First-principles data

- Ba₄B₂N₄O (Cmce), Al on the B site (Al_B), substitution level 1/8: HSE substitutional energy 3.59 eV
- barium strontium nickel hydride BaSr₃Ni₂H₈ (Amm2): GGA-PBEsol heat of formation -0.39 eV/atom
- intermetallic PtNiCu₂ (I4̄m2): PET-OMat-S (machine-learned potential) bulk modulus K 181 GPa
- In₇P₄Sb₃ (P1), neutral P monovacancy (V_P) (site 3 of 4), supercell size: 28 atoms, reference: pure elements: r²SCAN formation energy E_f 2.45 eV
- intermetallic YPd₄Ga₈ (I4/mmm), Sn on the Ga site (Sn_Ga) (14-fold site), x_Sn = 12.5%: HSE near-Fermi-level density of states (DOS, window half-width ≈ 0.4 eV) 0.277 states/eV per atom
- WMoS3Se (Pmc21), Br substituting for S (site 3 of 3), 1 in 12: rVV10 substitutional energy 1.48 eV
- α-SrGeP₂O₈, neutral H interstitial (Hᵢ), supercell size: 48 atoms: HSE calculated widest band gap in the vicinity of the Fermi level 3.140 eV, calculated E_LUMO − E_HOMO 1.886 eV, total magnetization of the cell 1 Bohr magnetons, largest atomic spin magnetic moment 0.251 Bohr magnetons
- intermetallic Pd₅CuAl₆ (P2/m), neutral H interstitial (Hᵢ), supercell size: 24 atoms, reference: pure elements: GGA-PBEsol formation energy E_f 0.76 eV
- intermetallic NiAl₆(101̄1) (R3̄), 13.8 Å thick film: HSE (remark: doubtful: it includes the strain energy of another functional's geometry) surface energy σ 1.04 J/m²
- MnFe2Al (I4/mmm), Ag substituting for Mn, 1 in 8: GGA-PBEsol (remark: doubtful: the moment doesn't fit the electron count, so bands are partly filled on this k-mesh) calculated E_LUMO − E_HOMO 0.000 eV
- Sb2AsSe2 (C2/m), sheet, 2 layers: HSE12s+SOC calculated energy band gap 0.81 eV
- titanium sulfide TiS (P6₃/mmc), Ru on the Ti site (Ru_Ti), substitution level 1/18: GGA-PBEsol near-Fermi-level density of states (DOS, window half-width ≈ 0.4 eV) 0.611 states/eV per atom
- magnesium cadmium zinc oxide Mg₃Cd₃Zn₂O₈ (Amm2): r²SCAN lattice parameter a 3.142 Å, b-axis lattice constant 6.325 Å, unit cell dimension c 17.72 Å
- AgCuGa4 (P4/mmm), (101) surface, 3.4 Å film: r²SCAN average nearest-neighbor distance ⟨dNN⟩ 2.425 Å, separation of the film's two opposite outermost atomic planes 1.124 Å, min. internuclear distance 2.407 Å
- nickel zinc antimonide Ni₉Zn₂Sb (P4/mmm): GGA-PBEsol near-Fermi-level density of states (DOS, window half-width ≈ 0.4 eV) 1.060 states/eV per atom, spin polarization near EF -29.63 %, largest atomic spin magnetic moment 0.429 Bohr magnetons
- Fe₆BSi₂ (P31m), neutral B-on-Si antisite defect (B_Si), supercell size: 27 atoms, reference: pure elements: r²SCAN formation energy E_f 0.71 eV
- strontium manganese fluoride SrMnF₆ (R3̄m): GGA-PBEsol frequency of the lowest Γ-point optical mode (negative values denote imaginary frequencies) -29.73 cm-1
- MnIr3 (I4/mmm), neutral Ir vacancy (site 2 of 2), 32-atom cell: r²SCAN average outward displacement of the defect's nearest neighbors -0.030 Å, largest displacement of a host atom 0.088 Å
- Sc2IrCo (Fm-3m), (110) surface, 11.1 Å film: DFT-LDA (remark: doubtful: it includes the strain energy of another functional's geometry) surface energy σ 2.14 J/m²
- lanthanum cobalt nickel nitride La₂CoNiN (P4/mmm), neutral N monovacancy (V_N), supercell size: 30 atoms, reference: pure elements: HSE (remark: doubtful: it includes the strain energy of another functional's geometry) formation energy E_f 3.22 eV
- TaTiRu6 (Pmm2): SevenNet-0 (machine-learned potential) heat of formation -0.24 eV/atom
- UZrS₂Se₂ (Pmn2₁): mBEEF (remark: doubtful: it includes the strain energy of another functional's geometry) ΔE_mix vs. Pnma USSe and Pnma ZrSSe 40.56 meV/atom
- Ag3PS4 (Pmn21): AM05 calculated widest band gap in the vicinity of the Fermi level 1.102 eV, calculated E_LUMO − E_HOMO 1.102 eV; vs experiment: band gap 2.43 eV (powder, diffuse reflectance)
- rubidium potassium copper antimonide RbK₄CuSb₂ (R3̄m), (112̄0)-oriented surface, 11.8 Å thick film: r²SCAN+D4 calculated direct gap Eg,dir 0.625 eV
- ordered Sn₀.₄₃₇₅Si₀.₀₆₂₅Ge₀.₅ (P1), neutral Ge monovacancy (V_Ge) (site 6 of 8), supercell size: 32 atoms, reference: pure elements: SG4 (remark: doubtful: it includes the strain energy of another functional's geometry) formation energy E_f 1.94 eV
- Zn₈Hg₂S₂Te₅Se₃ (C2): Stillinger-Weber (force field) polycrystalline shear wave velocity 2.121 km/s, Debye characteristic temperature from elastic data 239.2 K
- intermetallic MgCoZn₁₁ (P1̄): HSE near-Fermi-level density of states (DOS, window half-width ≈ 0.4 eV) 0.264 states/eV per atom
- tantalum boride TaB₂ (I4₁/amd): AM05 (remark: doubtful: it includes the strain energy of another functional's geometry) heat of formation -0.79 eV/atom; vs experiment: TaB2 (P6/mmm): formation enthalpy -209.3 kJ/mol (298 K)
- orthorhombic IrSrO₃(001), 11.0 Å thick film: HSEsol+SOC calculated energy band gap 0.45 eV; vs experiment: bulk IrSrO3 (Pnma): band gap 0 eV (a metal, no gap)
- Mo3Ag (Cmmm): EAM (force field) bulk modulus K 185 GPa
- Ag2HgGeTeS3 (P1): DFT-LDA (remark: doubtful: it includes the strain energy of another functional's geometry) ΔE_mix vs. I4̄ Ag₂HgGeTe₄ and I4̄ Ag₂HgGeS₄ 18.98 meV/atom
- magnesium cadmium zinc selenide MgCd₂Zn₂Se₅ (R3m), (112̄0)-oriented surface, 6.2 Å thick film: GGA-PBEsol EA 3.90 eV